Computed values

## Ba₃ScAlO₆ (Cmmm, orthorhombic)
r2SCAN meta-GGA results
effective mass of electrons: 0.96 m_e

## Na5HCl4 (I4/mmm)
r2SCAN meta-GGA results
effective mass of electrons: 0.43 m_e

## ZrMo₂Se₈ (P3̄m1, trigonal)
r2SCAN meta-GGA results
effective mass of electrons: 0.72 m_e

## ordered Mg₀.₂₅Hg₀.₅Zn₀.₂₅Te (P3m1, trigonal)
r2SCAN meta-GGA results
effective mass of electrons: 0.06 m_e

## PSF₃ (Pmn2₁, orthorhombic), 4 GPa
r²SCAN+D3(BJ) results
effective mass of electrons: 0.66 m_e

## Sc₂GeO₅ (C2/c, monoclinic)
WC results
effective mass of electrons: 0.99 m_e

## CuBSSe (Cc), at 8 GPa
HSE06 hybrid DFT results
effective mass of electrons: 0.38 m_e

## Rb₂CdGeTe₄ (I4̄2m, tetragonal)
SCAN results
effective mass of electrons: 0.39 m_e

## C₃I₃N₃ (R3̄c, rhombohedral)
r²SCAN+D3(BJ) results
effective mass of electrons: 1.30 m_e

## In₂CS (I4̄2d, tetragonal), +4.5% [110] uniaxial strain, lateral dimensions fixed
DFT (PBEsol) results
effective mass of electrons: 0.05 m_e

## SbS₂ (C2/m, monoclinic), ε_biax = -1.5% in the (001) plane
rev-vdW-DF2 results
effective mass of electrons: 0.41 m_e

## Na₉NTe₃ (Pm3̄m, cubic)
HLE17 results
effective mass of electrons: 0.23 m_e

## ordered Rb₁.₅K₀.₅ZnPb (Pm, monoclinic)
DFT (PBEsol) results
remark: doubtful: the gap is so narrow that the bands may be inverted
effective mass of electrons: 0.15 m_e

## SiI3At (Pmn21), at 2 GPa
revTPSS results
effective mass of electrons: 0.68 m_e

## Cs₆H₄ClF (C2/m, monoclinic)
r2SCAN meta-GGA results
effective mass of electrons: 0.58 m_e

## ordered Ga₀.₆₂₅Al₀.₃₇₅Te₀.₁₂₅Se₀.₈₇₅ (P3m1, trigonal), 3 GPa
HSE06+D3 results
effective mass of electrons: 0.44 m_e

## beta-O (R-3m)
r²SCAN+D3(BJ) results
effective mass of electrons: 2.82 m_e

## orthorhombic ZnSiN₂, applied [001]–[100] shear of +1.5%
HSE06 hybrid DFT results
effective mass of electrons: 0.35 m_e

## Cs₃ReO₄ (Imm2, orthorhombic)
r2SCAN meta-GGA results
remark: doubtful
effective mass of electrons: 1.80 m_e

## γ-Ca₂SiO₄ (Pnma, orthorhombic)
r2SCAN meta-GGA results
effective mass of electrons: 0.57 m_e

## CsCaI3 (Cmcm)
r2SCAN meta-GGA results
effective mass of electrons: 0.66 m_e

## RbLi2BrCl2 (Immm)
N12-SX results
effective mass of electrons: 0.41 m_e

## CdI2-type NiO₂
rev-vdW-DF2 results
remark: doubtful: it relaxed to a cell whose proportions differ from the given one's by over 8%
effective mass of electrons: 0.75 m_e

## Ba₂ZnO₃ (Immm, orthorhombic), -1% [100] uniaxial strain
MGGAC results
effective mass of electrons: 0.62 m_e

## C13H16Ru (P212121)
r²SCAN+D3(BJ) results
remark: doubtful: the cell isn't fully relaxed
effective mass of electrons: 3.62 m_e

## C₈H₂Cl₄O₄ (C2/m, monoclinic), 4.5 GPa
r²SCAN+D3(BJ) results
remark: doubtful
effective mass of electrons: 2.04 m_e

## Zn₃SSe₂ (P3m1, trigonal)
TM results
effective mass of electrons: 0.14 m_e

## Pb₃BeSSe₃ (Cm, monoclinic)
DFT-LDA results
effective mass of electrons: 0.42 m_e

## ordered Ga₀.₆Al₀.₄P₀.₈As₀.₂ (R3m, rhombohedral), ε_biax = +1.5% in the (0001) plane
TPSS results
remark: doubtful
effective mass of electrons: 0.18 m_e

## Ge₃AsO₄F₃ (R3, rhombohedral), 2 GPa
r2SCAN meta-GGA results
effective mass of electrons: 1.01 m_e

## CdTe (P3̄m1, trigonal)
LDA (VWN) results
effective mass of electrons: 0.12 m_e
expt.: CdTe (F-43m): electron mass 0.096 m_e

## Cs2KSnOF5 (I4mm)
MS2 results
effective mass of electrons: 0.55 m_e